First-principles data

Compound  Symmetry  Case  Method  Remark  Result  measured
intermetallic TiTaAl₂  C2/m  -  r²SCAN+SOC  -  DOS near E_F (about ±0.4 eV) 0.557 states/eV per atom  -
tantalum niobium arsenide (TaNb₅As₆)  P6̄m2  neutral point defect v(As) (site 3 of 3), periodic cell with 36 atoms  DFT-r2SCAN  -  DOS near E_F (about ±0.4 eV) 0.309 states/eV per atom  -
α-Sn  Fd-3m  -  r²SCAN+D3(BJ)-ATM  -  DOS near E_F (about ±0.4 eV) 0.056 states/eV per atom  -
Co2PdNi4  C2/m  -  DFT-PBE  -  DOS near E_F (about ±0.4 eV) 1.353 states/eV per atom; spin polarization P close to the Fermi level -69.72 %; highest spin moment of any atom 1.796 μ_B  -
intermetallic Ag₅CuSn₆  R3̄  -  DFT-PBEsol  -  DOS near E_F (about ±0.4 eV) 0.368 states/eV per atom  -
Ge₂SiC  R3m  -  DFT-r2SCAN  -  DOS near E_F (about ±0.4 eV) 0.099 states/eV per atom  -
VTaO4  I-4m2  -  DFT-r2SCAN  doubtful  DOS near E_F (about ±0.4 eV) 0.237 states/eV per atom; spin polarization P close to the Fermi level 90.13 %  -
intermetallic Pt₂Ru₃  I4/mmm  at a (001) biaxial strain of -0.8%  DFT-PBE  -  DOS near E_F (about ±0.4 eV) 1.106 states/eV per atom  -
barium silver arsenide (BaAg₂As₂)  I4/mmm  -  AM05  -  DOS near E_F (about ±0.4 eV) 0.337 states/eV per atom  -
Hf2TiCN2  I4/mmm  neutral C vacancy, 30-atom cell  DFT-r2SCAN  -  DOS near E_F (about ±0.4 eV) 0.291 states/eV per atom  -
Si₃C  P4̄m2  point defect P(Si) (next to 2 C), P doping level: 16.7%  PBE+D4  -  DOS near E_F (about ±0.4 eV) 0.178 states/eV per atom  -
ThAl4C4  I4/m  neutral C vacancy, 27-atom cell  DFT-PBEsol  -  DOS near E_F (about ±0.4 eV) 0.169 states/eV per atom  -
PtCo₄Ru₂Ge₂Si₂  P3m1  -  MS2  -  DOS near E_F (about ±0.4 eV) 0.649 states/eV per atom; spin polarization P close to the Fermi level -14.43 %; highest spin moment of any atom 1.803 μ_B  -
θ-CuAl₂  I4/mcm  point defect Pt(Cu), 1 of 8 replaced  DFT-PBEsol  -  DOS near E_F (about ±0.4 eV) 0.357 states/eV per atom  -
WTaSe4  P-6m2  -  DFT-PBEsol  -  DOS near E_F (about ±0.4 eV) 0.368 states/eV per atom  -
NbMoS2Se2  P-6m2  neutral Mo vacancy, 24-atom cell  DFT-PBE  -  DOS near E_F (about ±0.4 eV) 0.706 states/eV per atom  -
manganese boride (MnB₂)  P6/mmm  -  DFT-PBE  not the ground state  DOS near E_F (about ±0.4 eV) 0.370 states/eV per atom; spin polarization P close to the Fermi level 0.31 %; highest spin moment of any atom 1.830 μ_B  ordered moment = 2.6 μB (powder, for Mn, neutron diffraction)
intermetallic Ti₄CrFe₂Ni  R3m  -  DFT-PBE  -  DOS near E_F (about ±0.4 eV) 0.869 states/eV per atom  -
intermetallic Ni₄AgCuSn₂  R3̄m  neutral point defect Ni(Cu), periodic cell with 32 atoms  DFT-PBE  -  DOS near E_F (about ±0.4 eV) 0.572 states/eV per atom  -
intermetallic GdY₅  Amm2  point defect Sc(Gd), Sc doping level: 25%  vdW-DF-cx+U  -  DOS near E_F (about ±0.4 eV) 1.594 states/eV per atom; spin polarization P close to the Fermi level -0.20 %; total magnetic moment per cell 24.86 μ_B; highest spin moment of any atom 7.104 μ_B  -
barium zirconium ruthenium oxide (Ba₂ZrRuO₆)  P4/mmm  point defect Ca(Ba), 1 of 8 replaced  DFT-r2SCAN  -  DOS near E_F (about ±0.4 eV) 0.206 states/eV per atom; spin polarization P close to the Fermi level -78.34 %; total magnetic moment per cell 8.406 μ_B; highest spin moment of any atom 1.169 μ_B  -
Pt₃Fe₃Sb₂As  P6̄  -  DFT-r2SCAN  -  DOS near E_F (about ±0.4 eV) 0.646 states/eV per atom; spin polarization P close to the Fermi level -41.88 %; highest spin moment of any atom 2.973 μ_B  -
Ge4S4TeSe3  -  sheet  DFT (LDA)  -  DOS near E_F (about ±0.4 eV) 0.330 states/eV per atom  -
intermetallic Mg₂LaNi  Cmcm  point defect Pd(Ni), Pd doping level: 16.7%  DFT-PBEsol  -  DOS near E_F (about ±0.4 eV) 0.604 states/eV per atom  -
barium palladium oxide (Ba₂PdO₃)  Immm  -  DFT-PBEsol  -  DOS near E_F (about ±0.4 eV) 0.203 states/eV per atom  -
intermetallic AgAl  R3̄m  -  DFT-PBEsol  -  DOS near E_F (about ±0.4 eV) 0.337 states/eV per atom  -
alpha-WP₂  -  -  DFT-r2SCAN  -  DOS near E_F (about ±0.4 eV) 0.295 states/eV per atom  -
BaCu2As2  I4/mmm  Sn substituting for As, 1 in 10  DFT-PBEsol  -  DOS near E_F (about ±0.4 eV) 0.403 states/eV per atom  -
iron selenide (FeSe)  P6₃/mmc  (112̄0) surface, d_slab = 3.7 Å  DFT-PBEsol  -  DOS near E_F (about ±0.4 eV) 1.253 states/eV per atom; spin polarization P close to the Fermi level -41.96 %; highest spin moment of any atom 0.982 μ_B  -
HfZr5N6  P-6m2  -  DFT-PBEsol  -  DOS near E_F (about ±0.4 eV) 0.267 states/eV per atom  -
Ga₆N₃P₂As  P1  neutral point defect v(Ga) (site 5 of 6), periodic cell with 24 atoms  PBEsol+D3(BJ)  -  DOS near E_F (about ±0.4 eV) 0.130 states/eV per atom  -
intermetallic MoAl₅  R3̄c  point defect Ga(Al) (next to 9 Al and 3 Mo), Ga doping level: 10%  DFT-PBE  -  DOS near E_F (about ±0.4 eV) 0.259 states/eV per atom  -